When orthorhombic ordered MgS$_{0.2}$Se$_{0.8}$ [No. 71] is calculated with r2SCAN+D4, the ε$_∞$ (isotropic average) is 5.584 and the directionally averaged long-wavelength refractive index is 2.363.
When cubic Mn$_3$Co [No. 221] (lattice parameters set to Mn$_3$Ir values) is calculated with DFT-LDA, the near-Fermi-level density of states (DOS, window half-width ≈ 0.2 eV) is 1.546 states/eV per atom, the average Fermi velocity is 2.568 10⁵ m/s, the maximum local spin moment is 0.000 μB and the spin polarization near E$_F$ is -21.12 %.
We ran AM05 on ScIn2N3 [P3m1] (+2% biaxial strain in the (0001) plane) and found that its theoretical electronic band gap is 0.7 eV.
When triclinic ScAl$_4$Sb$_3$P$_2$ [No. 1] is calculated with r²SCAN, the heat of formation is -0.5 eV per atom.
When rhombohedral LaNi [No. 166] is calculated with HSE (remark: without LO-TO splitting), the top zone-centre optical mode is 236 cm⁻¹.
We ran HSE12s+SOC on LiAg2Si [Fm-3m] (on the lattice of LiCu2Si) and found that its lowest zone-centre optic mode frequency (negative when imaginary) is 172.4 cm⁻¹.
When monoclinic Cu$_2$GeO$_3$ [No. 9] is calculated with GGA-PBEsol, the heat of formation is -0.9 eV per atom.
We ran DFT-LDA on rhombohedral Ca$_2$LaTaO$_6$ [No. 148] (remark: doubtful: it includes the strain energy of another functional's geometry) and found that its heat of formation is -3.5 eV per atom.
We ran DFT-LDA on CuIn2 [R-3m] and found that its near-Fermi-level density of states (DOS, window half-width ≈ 0.2 eV) is 0.394 states/eV per atom and its average Fermi velocity is 11.77 10⁵ m/s.
We ran SG4 on HfPbSi2O8 [I-4m2] and found that its theoretical electronic band gap is 1.4 eV.
We ran PBEsol+DMFT on hexagonal SrNiP [No. 187] and found that its largest persistent d-electron local moment in the paramagnet is 0.118 μB, its maximum instantaneous local moment of a d shell is 0.959 μB and its quasiparticle mass enhancement 1/Z is 1.402.
When tetragonal BaAuCuGe$_2$ [No. 119] is calculated with DFT-LDA, the near-Fermi-level density of states (DOS, window half-width ≈ 0.2 eV) is 0.384 states/eV per atom.
When trigonal Ti$_2$Zr$_3$WC$_3$ [No. 156] is calculated with PET-OMAD-S (machine-learned potential), the Hill-averaged shear modulus G$_H$ is 56.89 GPa, the modulus of elasticity (Hill average) is 150.3 GPa, the C$_{11}$ is 282.9 GPa, the C$_{12}$ is 72.39 GPa, the C$_{13}$ is 69.73 GPa and the C$_{33}$ is 268.2 GPa.
We ran r²SCAN on rhombohedral LaPO$_3$ [No. 160] (lattice parameters set to LaAsO$_3$ values) and found that its theoretical electronic band gap is 3.5 eV.
When rhombohedral RaAl$_2$Br$_6$ [No. 146] is calculated with r2SCAN+D3(BJ), the heat of formation is -1.7 eV per atom.
We ran HISS on chalcopyrite MgSnAs$_2$ (lattice parameters set to CdSnAs$_2$ values) and found that its theoretical electronic band gap is 1.6 eV.
We ran r²SCAN on trigonal CdBeZn$_2$S$_4$ [No. 156] and found that its lowest zone-centre optic mode frequency (negative when imaginary) is 43.85 cm⁻¹, its ε$_∞$ (isotropic average) is 5.325, its directionally averaged long-wavelength refractive index is 2.308 and its Δn (n$_e$ − n$_o$) is 0.080.
When VMn3Ga2C2 [P3m1] is calculated with OFR2 (remark: doubtful: it includes the strain energy of another functional's geometry), the heat of formation is -0.3 eV per atom.
We ran GGA-PBEsol on tetragonal Sc$_2$AsSe [No. 123] and found that its average volume per atom is 20 Å³/atom.
We ran DFT-LDA on MgInBr2Cl [P4/mmm] and found that its B$_0$ is 38 GPa.
In experiments on ZrSi2 (Cmcm), the volume is 16.71 Å³/atom (diffraction). When hexagonal ZrSi$_2$ [No. 181] is calculated with GGA-PBEsol, the average volume per atom is 16 Å³/atom.
When tetragonal BaAlIn$_3$ [No. 107] is calculated with r2SCAN+rVV10, the heat of formation is -0.5 eV per atom.
We ran PET-OMat-S (machine-learned potential) on monoclinic ordered KYSe$_{1.5}$S$_{0.5}$ [No. 8] and found that its average volume per atom is 29 Å³/atom.
When MgZnS2 [I41/amd] (on the lattice of MgCdS2) is calculated with BEEF-vdW, the theoretical lowest direct bandgap is 1.224 eV.